PET-OMAD-S (machine-learned potential) predicts that HgNa (space group R-3m) has a volume per atom of 24.9 Å^3/atom. Experiment gives HgNa (Cmcm) a volume of 25.26 Å³/atom (diffraction).

CHGNet 0.3.0 (machine-learned potential) predicts that alpha-GaAgO2 (space group R-3m) has a volume per atom of 12.6 Å^3/atom. Experiment gives GaAgO2 (Pna21) a volume of 13.59 Å³/atom (293 K, diffraction).

HISS predicts that NiRh2Ru7 (space group P3m1) (-1.5% biaxial strain in the (0001) plane) has a volume per atom of 12.6 Å^3/atom.

MACE-MPA-0 (machine-learned potential) gives LaTeSe2O (space group P4/nmm) (+1.5% biaxial strain in the (001) plane) a volume per atom of 24.4 Å^3/atom.